DFT results

orthorhombic CsNbB₂O₆ (Pmn2₁, No. 31)
functional: B3LYP
volume: 15 Å^3/atom
experiment: volume 14.58 Å³/atom (diffraction)

zircon-type yttrium orthovanadate
functional: vdW-DF3-opt2
volume: 13 Å^3/atom
experiment: volume 13.28 Å³/atom (diffraction)

Ca3Cr2Si3O12 (Ia-3d)
functional: vdW-DF-cx
volume: 11 Å^3/atom
experiment: volume 10.79 Å³/atom (diffraction)

olivine-type Mg₂GeSe₄
functional: HSE06
volume: 24 Å^3/atom

inverse spinel NFO (Imma, No. 74)
functional: BEEF-vdW
volume: 11 Å^3/atom

CaC2-type lutetium dicarbide (I4/mmm, No. 139)
functional: optB88-vdW
volume: 13 Å^3/atom

Gd2CuO4 (I4/mmm)
functional: RPBE
volume: 13 Å^3/atom
experiment: volume 12.75 Å³/atom (diffraction)

marcasite-type ruthenium diantimonide (Pnnm, No. 58)
functional: vdW-DF3-opt2
volume: 22 Å^3/atom
experiment: volume 21.05 Å³/atom (diffraction)

half-Heusler LaPdBi
functional: r2SCAN
volume: 28 Å^3/atom

rhombohedral neodymium aluminate (NdAlO₃) (R3̄c, No. 167)
functional: PBE
volume: 11 Å^3/atom
experiment: volume 10.69 Å³/atom (diffraction)

rhombohedral titanium(III) fluoride (R3̄c, No. 167)
functional: revPBE+D3
volume: 15 Å^3/atom
experiment: volume 14.53 Å³/atom (diffraction)

orthorhombic Cr₃B₄ (Immm, No. 71)
functional: r2SCAN+D3
volume: 8 Å^3/atom
experiment: volume 8.20 Å³/atom (diffraction)

orthorhombic HoAu₃ (Pmmn, No. 59)
functional: LDA
volume: 18 Å^3/atom
experiment: volume 19.13 Å³/atom (diffraction)

rock salt potassium hydride
functional: PBE
volume: 23 Å^3/atom
experiment: volume 23.15 Å³/atom (diffraction)

bcc metallic lithium
functional: PBE0
volume: 21 Å^3/atom
experiment: volume 21.63 Å³/atom (293 K, diffraction)

orthorhombic CaZn₂ (Imma, No. 74)
functional: revTPSS
volume: 20 Å^3/atom

α-tungsten disilicide
functional: AM05
volume: 13 Å^3/atom
experiment: volume 13.48 Å³/atom (diffraction)

calcite-type vanadium borate (R3̄c, No. 167)
functional: optB88-vdW
volume: 9 Å^3/atom
experiment: volume 8.64 Å³/atom (diffraction)

orthorhombic CsSc(SeO₃)₂ (Pnma, No. 62)
functional: AM05
volume: 18 Å^3/atom
experiment: volume 17.12 Å³/atom (298 K, diffraction)

wurtzite zinc(II) sulfide (P6₃mc, No. 186)
functional: LDA
volume: 19 Å^3/atom
experiment: volume 19.81 Å³/atom (diffraction)

L12 Zr₃Al
functional: B3LYP
volume: 21 Å^3/atom
experiment: volume 21.18 Å³/atom (diffraction)

chalcopyrite zinc germanium arsenide
functional: vdW-DF2
volume: 26 Å^3/atom
experiment: volume 22.40 Å³/atom (diffraction)

orthorhombic barium hydride
functional: r2SCANh
volume: 19 Å^3/atom
experiment: volume 18.54 Å³/atom (diffraction)

orthorhombic silicon diselenide
functional: rev-vdW-DF2
volume: 28 Å^3/atom
experiment: volume 28.28 Å³/atom (diffraction)